MoIr [Cmmm] by HSE12s (remark: doubtful: it relaxed to a cell whose proportions differ from the given one's by over 8%; without LO-TO splitting) → highest-frequency Γ mode without LO–TO splitting 281 cm-1
TiMoAgAl [Pmmm] by r²SCAN → density of states within about 0.2 eV of the Fermi energy 0.498 states/eV per atom, mean carrier speed at the Fermi energy 3.362 10⁵ m/s, direction-averaged Drude plasma frequency 3.628 eV, bulk resistivity × MFP, directional mean 17.99 10⁻¹⁶ Ω m²
Y2Fe4Si3Ge [Amm2], -1.2% biaxial strain parallel to (001) by r²SCAN → average volume per atom 14.8 A^3/atom
NbZn2Ga [P4/mmm] by r²SCAN → a-axis length 3.878 angstrom, cell parameter along the c axis 3.982 angstrom, calculated density 8.136 g cm⁻³, avg. NN distance r_NN 2.742 angstrom, minimum first-shell coordination distance d_min of Ga 2.742 angstrom, maximum distance from Ga to its first-shell neighbors 2.779 angstrom
MnCoPtAu [Pmmm] by PET-OMat-S (machine-learned potential) (remark: not the ground state) → E_f -0.10 eV per atom
PtSe2 [R-3m], at 0.5 GPa by rVV10 → average volume per atom 23.2 A^3/atom; vs experimental value: PtSe2 (P-3m1) at ambient pressure: volume 20.18 Å³/atom (diffraction)
MoAgGa2 [P4/mmm] by HSE (remark: without LO-TO splitting) → highest-frequency Γ mode without LO–TO splitting 231 cm-1
rhombohedral lanthanum ferrite [R-3c], P = 7.5 GPa by r²SCAN → a-axis length 5.518 angstrom, cell parameter along the c axis 13.19 angstrom, calculated density 6.953 g cm⁻³, avg. NN distance r_NN 2.055 angstrom, minimum first-shell coordination distance d_min of Fe 1.968 angstrom, maximum distance from Fe to its first-shell neighbors 1.968 angstrom; vs experimental value: LaFeO3 (orthorhombic perovskite, Pbnm, Pnma) at ambient pressure: density 6.705 g/cm³ (powder, XRD Rietveld refinement)
Sn2ZrSe6 [R-3], -3.6% biaxial strain parallel to (0001) by optB88-vdW (remark: without LO-TO splitting) → highest-frequency Γ mode without LO–TO splitting 242 cm-1
MgHg2Zn3Te6 [P3m1], uniaxially strained by -1.2% along [0001] by DD-RSH-CAM → theoretical bandgap 1.41 eV
HfZrO [P3m1], sheared by +2.4% between the [0001] and [1-100] axes by MACE-MPA-0 (machine-learned potential) → E_strain 2.146 meV atom⁻¹, shearing stress (τ) 1.794 GPa
TiNiSb [P4/nmm] by GGA-PBEsol → density of states within about 0.2 eV of the Fermi energy 0.669 states/eV per atom, Hill shear modulus 44.87 GPa, aggregate Young's modulus Y (VRH) 121.4 GPa, single-crystal elastic constant C11 187.0 GPa, single-crystal elastic constant C12 88.23 GPa, single-crystal elastic constant C13 117.2 GPa
K2Mg2SbP [P4mm], 1/1 superlattice by GGA-PBEsol → Hill shear modulus 18.04 GPa, aggregate Young's modulus Y (VRH) 44.30 GPa, highest Γ-point phonon frequency of the simulation cell 301.6 cm-1, VRH Poisson's ratio 0.228, speed of sound (longitudinal, polycrystalline) 4.295 km s⁻¹, speed of sound (shear waves, polycrystal) 2.550 km s⁻¹
MoSi2-type TaNi2 by RPA@r2SCAN (remark: doubtful: it includes the strain energy of another functional's geometry) → E_f -0.29 eV per atom
Ti3Cd [P63/mmc] by GGA-PBEsol → density of states within about 0.2 eV of the Fermi energy 1.598 states/eV per atom
indium vanadate [Cmcm], +1.5% biaxial strain parallel to (100) by r²SCAN → average volume per atom 13.8 A^3/atom; vs experimental value: unstrained InVO4 (Cmcm): volume 13.53 Å³/atom (diffraction)
CaSr3S4 [P4/mmm] by rSCAN → E_f -2.44 eV per atom
La2NiZn [Amm2], +1.5% biaxial strain parallel to (001) by r²SCAN → lowest ω_opt(Γ) (< 0 if imaginary) 43.54 cm-1
Y4Ru3Pd [P4/mmm] by PET-OMat-S (machine-learned potential) → average volume per atom 20.1 A^3/atom
MgLa2TiO6 [C2/m] by WC (remark: doubtful: it includes the strain energy of another functional's geometry) → E_f -3.35 eV per atom
Ga3BN2P2 [P-4m2] by AM05 → average volume per atom 13.3 A^3/atom
SrAg2Sn3 [P6/mmm] by MACE-MPA-0 (machine-learned potential) → single-crystal elastic constant C44 6.16 GPa, VRH Poisson's ratio 0.383, speed of sound (longitudinal, polycrystalline) 2.877 km s⁻¹, speed of sound (shear waves, polycrystal) 1.252 km s⁻¹, Debye temperature from elastic constants 140.2 K
AuAgIn4 [P4/mmm] by r2SCAN+SOC → average volume per atom 23.7 A^3/atom
GaAl3As3Sb [P3m1], +2.4% biaxial strain parallel to (0001) by HSE → theoretical bandgap 0.73 eV
BaFe2Si2N [I4/mmm] by MACE-MPA-0 (machine-learned potential) → average volume per atom 16.0 A^3/atom
Cs2LiAlCl6 [Fm-3m] by SCAN → electron effective mass m* 0.51 m₀
ZnAsSe2S [P-1], using the ZnPSe2S cell parameters by HSE06+D3(BJ) → lowest ω_opt(Γ) (< 0 if imaginary) 48.99 cm-1
BaMgBiF [P4/nmm], -1% biaxial strain parallel to (001) by GGA-PBEsol → theoretical minimum vertical band gap 0.977 eV; vs experimental value: unstrained BaMgBiF (LaOAgS-type (1111) tetragonal, P4/nmm): band gap 0.9 eV (powder, diffuse reflectance)
FrTl2NbS4 [I-42m], +1.6% uniaxial strain along [110] by GGA-PBEsol → lowest ω_opt(Γ) (< 0 if imaginary) 24.64 cm-1, mean high-frequency relative permittivity 5.847, directionally averaged long-wavelength refractive index 2.418
CsCaSbBr6 [P312] by SCAN (remark: doubtful: it includes the strain energy of another functional's geometry) → E_f -1.66 eV per atom
platinum disulfide [R-3m], -2.4% biaxial strain parallel to (0001) by HSE06+D3(BJ) → theoretical bandgap 1.47 eV; vs experimental value: unstrained PtS2 (P-3m1): band gap 0.95 eV
NiAs-type scandium monotelluride by LDA → average volume per atom 23.7 A^3/atom